Calculated properties

| Compound | Symmetry | Case | experiment | Functional | Remark | Result |
|---|---|---|---|---|---|---|
| ScTi3N4 | Pm-3m | - | Ti0.75Sc0.25N (alloy, Fm-3m): plasma energy 6.7 eV (film, spectroscopic ellipsometry) | PBEsol | - | phonon-limited resistivity along the most conductive direction at 300 K 15.50 μΩ·cm; resistivity anisotropy ρ_max/ρ_min 1.00; phonon-limited electrical resistivity at 77 K from the Ziman formula 1.07 μΩ·cm; temperature coefficient of the phonon-limited resistivity at 300 K 0.446 % per K; Drude relaxation time at 300 K 6.7 fs; Drude plasma frequency ω_p from PBEsol 6.88 eV |
| In₂Lu₂Te₃Se | #166 | - | - | r2SCAN | - | total magnetic moment per atom 0.00 μ_B/atom |
| Al₅Sc₃O₁₂ | #230 | - | - | r2SCAN | - | shear modulus G 112 GPa; Young's modulus of elasticity 282 GPa |
| Au₃PtSc₄ | #229 | - | - | revTPSS | - | crystallographic density D_x 10.77 g/cm3; DOS at the Fermi level 0.68 per eV per atom |
| Ra2Pd2Au | Cmce | - | - | PBEsol | - | average volume per atom 26.7 Å³ per atom |
| Ru₃W | #194 | - | - | PBEsol, quasi-harmonic to first order | - | mean linear thermal expansivity at 300 K calculated with the PBEsol functional 6.4 ×10⁻⁶ K⁻¹; mean linear CTE (300–1000 K, PBEsol) 6.8 ×10⁻⁶ K⁻¹; GGA-PBEsol mean Grüneisen coefficient at 300 K 2.22; thermal pressure coefficient αK_T at 300 K (PBEsol) 6.39 MPa/K |
| SnZnTeO₆ | #149 | temperature: 300 | - | Boltzmann equation in PET-MAD, on a structure that the potential relaxed and DFT didn't | - | direction-averaged lattice thermal conductivity at 300 K from the phonon BTE with a machine-learning interatomic potential 14.44 W m-1 K-1; BTE-calculated κ_latt in the direction of easiest heat flow at 300 K (ML interatomic potential) 15.43 W m-1 K-1; lattice thermal conductivity along the least conductive direction at 300 K (BTE, machine-learned potential) 13.94 W m-1 K-1; max/min LTC anisotropy at 300 K (MLIP-BTE) 1.11; orientation-averaged phonon thermal conductivity at 300 K excluding phonon-isotope scattering (BTE with MLIP force constants) 14.85 W m-1 K-1; average phonon broadening relative to mode frequency at 300 K from the BTE with a machine-learning force field 1.31 % |
| HgZn2BeSe4 | I-4 | - | - | r2SCAN | - | crystallographic density D_x 6.02 g/cm3; formation energy ΔE_cp relative to the most competing phases 30 meV per atom; cohesive energy of the solid 2.86 eV atom⁻¹ |
| Be₂Ge₅N₈ | #11 | - | - | r2SCAN | - | total magnetic moment per atom 0.00 μ_B/atom |
| TlNbI3Br2Cl | Cc | (11-1) surface | - | r2SCAN+rVV10 | - | surface energy γ 0.13 J/m^2 |
| WAlDyO₆ | #33 | - | - | r2SCAN | - | crystallographic density D_x 7.90 g/cm3; formation energy ΔE_cp relative to the most competing phases -17 meV per atom |
| BiLa₃O₃Se₃ | #166 | - | - | r2SCAN+rVV10 | - | crystallographic density D_x 6.65 g/cm3; formation energy ΔE_cp relative to the most competing phases 11 meV per atom; cohesive energy of the solid 5.85 eV atom⁻¹ |
| YFO | #161 | - | - | r2SCAN+U | - | heat of formation -2.82 eV atom⁻¹ |
| BeGeN₂ | #112 | temperature: 300 | - | r2SCAN | - | highest principal lattice thermal conductivity (LTC) at 300 K from an r2SCAN phonon BTE calculation 77.81 W m-1 K-1; κ_L (avg., isotopically pure, 300 K, r2SCAN-BTE) 89.08 W m-1 K-1; fractional four-phonon contribution to the inverse lifetime of heat-carrying phonons at 300 K from Boltzmann transport theory at the r2SCAN level 1.1 %; mean free path above which phonons carry half of the heat at 300 K (Boltzmann transport, r²SCAN) 233.7 nm; r2SCAN-BTE κ_l ∥ a at 300 K 67.98 W m-1 K-1; lattice thermal conductivity along the b axis at 300 K (BTE, r2SCAN) 67.98 W m-1 K-1 |
| AuPt₂ZrHfYSb₄ | #24 | - | - | r2SCAN | - | average volume per atom 22.0 Å³ per atom |
| Ga₁₁Cd₃Ag₃Te₂₀ | #146 | - | - | r2SCAN+rVV10 | - | highest principal lattice thermal conductivity (LTC) at 300 K from an r2SCAN phonon BTE calculation 1.00 W m-1 K-1 |
| CdAs2 | Pna21 | temperature: 300, bands: hse06, carriers: holes, doping: 19 | - | AMSET without the carriers' screening of phonons (r2SCAN's bands fitted to HSE06's, with spin-orbit coupling) | - | p-type Seebeck coefficient S (10¹⁹ cm⁻³, 300 K, AMSET) 391 μV/K; AMSET-calculated p-type power factor maximized over carrier concentration at 300 K 26.5 μW/(cm K²); maximum p-type power factor along the best axis at 300 K from AMSET 32.0 μW/(cm K²); thermoelectric power factor (PF) anisotropy ratio, best/worst axis, with hole doping optimized for the best axis (AMSET, T = 300 K) 1.5; dimensionless figure of merit at 300 K, optimized over hole concentration, for an assumed phonon thermal conductivity 0.59 |
| Sc3HfTc2Al2 | Pn-3m | (210) surface | - | r2SCAN | - | surface energy γ 2.02 J/m^2 |
| SnSF | P213 | - | - | r2SCAN | - | crystallographic density D_x 4.90 g/cm3; formation energy ΔE_cp relative to the most competing phases 245 meV per atom; cohesive energy of the solid 3.54 eV atom⁻¹; DOS at the Fermi level 0.37 per eV per atom |
| Pt₄Ge₃SiTe₄ | #146 | (21-31) slab | - | r2SCAN+rVV10 | may be polar | surface energy γ 1.21 J/m^2 |
| Ta₂ThSrO₈ | #5 | - | - | r2SCAN | - | heat of formation -3.47 eV atom⁻¹ |
| Y₃Ca₂N₄ | #166 | spin-orbit: if heavy | - | phonons alone in r2SCAN, at 300 K | - | phonon-limited electrical resistivity at 300 K 12.51 μΩ·cm; conduction-electron mean free path at 300 K calculated with r2SCAN plus any correction for spin-orbit interaction 60.0 nm |
| LaDy2BiThO4Te | P4mm | - | - | HSE06 | - | average volume per atom 20.5 Å³ per atom |
| SrSe₂ | #194 | - | - | HSE06 with spin-orbit coupling where it matters, over all directions | - | CBM effective mass 0.79 mₑ |
| CsTaB₂O₆ | #166 | (0001) slab | - | r2SCAN | may be polar | surface energy γ 0.93 J/m^2 |
| BaLa2ZnTe5 | I4/mcm | - | - | r2SCANh | - | heat of formation -1.67 eV atom⁻¹ |
| orthorhombic perovskite VCaO₃ | - | - | - | r2SCAN | - | width of the transparency window above the lowest plasmon 1.55 eV; width of the photon-energy interval showing hyperbolic behaviour 0.00 eV; C* value in CIELAB colour space 15; lightness in CIE L*a*b* colour space 45; colour coordinate a* -1; CIELAB yellow-blue coordinate b* -15 |
| ZrBiBaCs₃Te₃ | #14 | temperature: 300 | - | Boltzmann equation in PET-MAD, on a structure that the potential relaxed and DFT didn't | - | wave-like tunneling fraction of κ_L at 300 K from the Boltzmann transport equation with a machine learning potential 40.43 %; fraction of the scattering of heat-carrying phonons arising from four-phonon (4ph) processes at 300 K in a Boltzmann transport calculation with a machine learning interatomic potential (MLIP) 10.7 %; cutoff MFP giving half of the total lattice thermal conductivity at 300 K by the BTE with a machine-learned force field 10.7 nm; lattice thermal conductivity κ_a at 300 K (Boltzmann transport, ML potential) 0.24 W m-1 K-1; phononic thermal conductivity κ_ph parallel to the crystallographic b axis at 300 K from the BTE with a machine learning potential (MLP) 0.27 W m-1 K-1; MLIP-based BTE lattice thermal conductivity along c at 300 K 0.22 W m-1 K-1 |
| Ni₅Ba₆O₁₅ | #155 | - | - | r2SCAN+U | - | calculated band-gap energy 1.43 eV |
| MnRuAl3 | P3m1 | - | - | Meep, on r2SCAN | - | dense L/S contrast of the mask 93.9 %; mask-induced best-focus difference between two pitches 7.2 nm |
| Li2V2SeS3 | Pmc21 | - | - | r2SCAN+rVV10 with independent particles and HSE06's gap | - | spread in the absorption edge across light polarizations 0.05 eV; IPA optical dielectric constant 11.51; optical absorption coefficient α at 589 nm 20.74 per μm |
| Gd₂Si₃O₉ | #193 | - | - | r2SCAN, with HSE06's ε∞ | - | static ε_r 8.2 |